Computed values

Crystal; Symmetry; Case; experiment; Theory; Remark; Result
Ag₂CdSiS₄; P2₁/c; -; Ag2CdSiS4 (Pmn21): band gap = 2.56 eV (powder, diffuse reflectance); DFT-HSE06; -; "computed min. direct gap 2.35 eV; computed band gap including spin-orbit coupling 2.34 eV"
Ag2CdGeTe3Se; Cm; -; -; r²SCAN+rVV10; -; "density ρ 5.94 g/cm3; energy above the lowest-energy combination of other phases 26 meV/atom; atomization energy per atom 2.93 eV atom⁻¹"
Cs₂Cu₂SnS₄; Fddd; -; -; r²SCAN+rVV10; -; heat of formation -0.85 eV atom⁻¹
ordered CuGaW₁.₅Mo₀.₅O₈; P1; -; -; HSEsol; -; total magnetic moment per atom 0.00 μB/atom
Zr₂MnGe₂; P4/mbm; (100) facet; -; DFT-r2SCAN; -; γ_surf 1.55 J m-2
SnTaS3; P-1; (001) surface; -; RPBE; -; "RPBE adsorption energy of CO -0.01 eV; RPBE adsorption energy of COOH 0.27 eV; DFT-RPBE adsorption energy of CO relative to that of COOH -0.28 eV"
Ca₂Mg₂ThGe₃O₁₂; Ibca; -; -; DFT-r2SCAN; -; total magnetic moment per atom 0.00 μB/atom
CaCrO₄; I4₁/amd; -; bulk modulus = 103.7 GPa (powder, energy-dispersive X-ray diffraction in a diamond anvil cell); r²SCAN+U; -; B_0 80 GPa
Na₂Ta₃N₄; P-3m1; -; -; r²SCAN+rVV10; -; "interlayer slip barrier per unit area 0.40 meV Å⁻²; barrier height for layer gliding (at the higher-barrier gap where there are two) 0.40 meV Å⁻²"
Zn10Sn3O13; P-3m1; -; -; DFT-HSE06; -; computed band gap 2.60 eV
ordered Ga₀.₅Al₀.₅P; I-42d; -; -; DFT-r2SCAN; -; "density ρ 3.23 g/cm3; energy above the lowest-energy combination of other phases 3 meV/atom; atomization energy per atom 3.94 eV atom⁻¹"
CdB₄O₇; Pmn2₁; -; -; DFT-HSE06; -; computed band gap 5.06 eV
NaLa(O₂)₂; P-1; -; -; G₀W₀@r²SCAN (with r²SCAN's spin-orbit coupling added); -; "computed spin-orbit-corrected G0W0 minimum direct gap 6.47 eV; computed offset of the smallest direct gap above the band gap in G0W0 with SOC 0.06 eV"
BaPt₄Si₂; P4/mmm; -; -; DFT-r2SCAN; -; computed band gap 0.00 eV
KCr₃Ir₂S₈; C2/m; -; -; DFT-HSE06; -; computed band gap 1.62 eV
Sc4Ta2C5; P-3m1; -; -; DFT-r2SCAN; -; "shear modulus G 102 GPa; Young's modulus E 253 GPa"
monoclinic LaTaO₄; P2₁/c; -; -; HSEsol; -; computed band gap 5.07 eV
RuIr₃Sn₈; Pm-3m; -; -; DFT-r2SCAN; -; "shear modulus G 32 GPa; Young's modulus E 88 GPa"
two-layer pseudowollastonite (CaSiO3); C2/c; N on O's site; -; r²SCAN, against HSE06's band edges; -; "depth of the donor charge transition level from the CBM 4.78 eV; acceptor ionisation energy (E_A − E_V) 2.28 eV; deepest-level depth for N 2.28 eV"
Na₅Fe₆O₁₂; P-1; -; -; r²SCAN+U+rVV10; the magnetic order is undecided; "maximum local magnetic moment 4.02 Bohr magnetons; magnetic polarization J 0.42 T; magnitude of the spin polarization at the Fermi level 100 %; lowest energy among non-FM spin configurations, referenced to FM -4 meV per magnetic atom"
BaH₂S₄; P2₁; (100) facet; -; r²SCAN+rVV10; -; "ionisation potential from a semi-local functional 4.64 eV; CBM depth below vacuum (semi-local functional) 2.64 eV"
V₃Se₄; P6₃/m; (12-31) facet; -; DFT-PBEsol; -; γ_surf 0.75 J m-2
RbV₃O₈; P2₁/m; -; -; DFT-r2SCAN; -; "average surface energy of the equilibrium crystal shape 0.30 J m-2; largest {hkl} Wulff area fraction 34 %; equilibrium crystal shape (ECS) flatness 1.94; elongation of the crystal's equilibrium form 1.03; sphericity (Wulff construction) 0.86; energy of formation of a 5 nm nanocrystal -2.493 eV atom⁻¹"
NaCaReO₅; P4/nmm; -; -; DFT-r2SCAN; -; "shear modulus G 17 GPa; Young's modulus E 47 GPa"
LaBe₃H₉; P1; -; -; DFT-r2SCAN; -; "shear modulus G 22 GPa; Young's modulus E 55 GPa"
Ta₅In₂C₄; P-3m1; treated as non-magnetic; -; DFT-r2SCAN; -; heat of formation -0.49 eV atom⁻¹
Ce3BiGe4O16; C2; -; -; DFT-r2SCAN; the magnetic order is undecided; "maximum local magnetic moment 0.10 Bohr magnetons; magnetic polarization J 0.03 T"
In2Ga7AlAs10; P1; -; -; DFT-HSE06; -; "computed min. direct gap 1.32 eV; computed band gap including spin-orbit coupling 1.20 eV"
Na16Hg3Te8; R-3m; -; -; G₀W₀@r²SCAN (with r²SCAN's spin-orbit coupling added); -; "computed spin-orbit-corrected G0W0 minimum direct gap 2.20 eV; computed offset of the smallest direct gap above the band gap in G0W0 with SOC 0.00 eV"
Lu2SnS4; Pnma; -; -; r²SCAN+rVV10; -; "density ρ 5.84 g/cm3; energy above the lowest-energy combination of other phases 67 meV/atom; atomization energy per atom 5.29 eV atom⁻¹"
Mn4FeGa; C2/m; (001) surface; -; the study of adsorption in BEEF-vdW (on RPBE's structures); -; "standard deviation of the hydrogen adsorption energy over the BEEF-vdW ensemble 0.07 eV; standard deviation of the nitrogen adsorption energy over the BEEF-vdW ensemble 0.29 eV; Bayesian error estimate (BEEF-vdW) for the difference in hydrogen and nitrogen adsorption energies 0.24 eV"
Ca₆CoVN₆; R3; -; -; DFT-r2SCAN; the magnetic order is undecided; "maximum local magnetic moment 1.65 Bohr magnetons; magnetic polarization J 0.11 T; lowest energy among non-FM spin configurations, referenced to FM 1 meV per magnetic atom"